Calculated properties

ordered Ga0.5Al0.5Bi in P-4m2
functional: WC
theoretical band gap: 0.00 eV

ordered Na0.5Li0.5VO2 in P-3m1, cell parameters taken from NaLiNb2O4
functional: PBE
elastic constant C33: 199.6 GPa
elastic constant C44: 42.26 GPa
Poisson's ratio (Hill average): 0.167
longitudinal speed of sound in a polycrystal: 6.620 km/s
transverse speed of sound in a polycrystal: 4.184 km/s
elastic Debye temperature: 627.2 K

In2GeGa2Te5 in R3m
functional: PBEsol
formation energy: -0.21 eV per atom

B3SbN2As2 in P3m1
functional: PET-OMAD-S (machine-learned potential)
volume: 12.8 Å³ per atom

Nb4Cr2Zn7 in R-3m
functional: PBE
largest spin moment on one atom: 0.000 μB

3R-NbSe2 in R3m
functional: LDA (VWN)
density of states within about 0.2 eV of the Fermi level: 0.876 states/eV per atom
mean Fermi velocity: 2.610 10⁵ m/s

Ge3SiC2 in P3m1, at 3 GPa
functional: PBEsol
density of states within about 0.2 eV of the Fermi level: 0.319 states/eV per atom

C, 2D sheet, under an in-plane biaxial strain of +1.6%
functional: PBEsol
lowest optical phonon at the zone centre (negative if imaginary): 879.3 cm⁻¹

MnBC in P-6m2
functional: MACE-MPA-0 (machine-learned potential)
formation energy: -0.02 eV per atom

ZrF in R-3m
functional: PBE+D3(BJ)
mean Fermi velocity: 2.434 10⁵ m/s
Drude plasma energy (mean over directions): 1.508 eV
Drude plasma energy (in the basal plane): 1.782 eV
Drude plasma energy (along c): 0.688 eV
resistivity times mean free path, ρλ (mean over directions): 56.84 10⁻¹⁶ Ω m²
resistivity times mean free path, ρλ (in the basal plane): 43.60 10⁻¹⁶ Ω m²

K2TaSbO6 in P4/mmm
functional: SevenNet-l3i5 (machine-learned potential)
remark: without LO-TO splitting
highest zone-center phonon frequency: 762 cm⁻¹

1T-VS2 in P-3m1, on the lattice of PtS2
functional: TPSS
density of states within about 0.2 eV of the Fermi level: 0.957 states/eV per atom
mean Fermi velocity: 1.816 10⁵ m/s
spin polarisation near the Fermi level: 84.96 %
largest spin moment on one atom: 1.252 μB

AuAlBr4 in Cmmm
functional: PBEsol0
theoretical band gap: 1.52 eV

Ruddlesden-Popper Ba2PbO4 in I4/mmm, under 5 GPa pressure
functional: HSE06@PBE
theoretical smallest direct gap: 3.077 eV

marcasite-type FeSe2 in Pnnm
functional: PW91
volume: 16.8 Å³ per atom
expt.: volume = 16.52 Å³/atom (198 K, diffraction)

VTaO4 in R-3m
functional: r2SCAN
net magnetic moment: 0.33 μB per atom

ordered Mg0.4Zn0.6O in R3m, -1.6% (0001) biaxial strain
functional: PET-OMat-S (machine-learned potential)
energy relative to the unstrained cell: 4.802 meV/atom
mean in-plane stress, positive in tension: -3.954 GPa

L12 Pd3Fe in Pm-3m, -2.4% (001) biaxial strain
functional: WC
net magnetic moment: 1.06 μB per atom
expt.: unstrained Pd3Fe (Pm-3m): saturation moment per atom = 1.147 μB (experimental moment per unit cell)

GaAlNSb in Pmm2
functional: SCAN
remark: doubtful
density of states within about 0.2 eV of the Fermi level: 0.284 states/eV per atom

ordered Ca0.5Sr0.5Hf0.5Ti0.5O3 in Pmm2
functional: PW91
theoretical band gap: 2.76 eV

VH2 in Fm-3m, on the lattice of TiH2
functional: PBEsol
theoretical band gap: 0.00 eV

Zn4ZrSb2As2 in P4/mmm, +1.5% (001) biaxial strain
functional: PBEsol
density of states within about 0.2 eV of the Fermi level: 0.296 states/eV per atom
mean in-plane stress, positive in tension: 1.805 GPa

Ba3Ti2SnO9 in Cmmm, -2% biaxial strain in the (001) plane
functional: PBE
volume: 13.3 Å³ per atom

CdAs2 in I4_122, +1% (001) biaxial strain
functional: CHGNet 0.3.0 (machine-learned potential)
energy relative to the unstrained cell: 0.313 meV/atom
mean in-plane stress, positive in tension: 0.211 GPa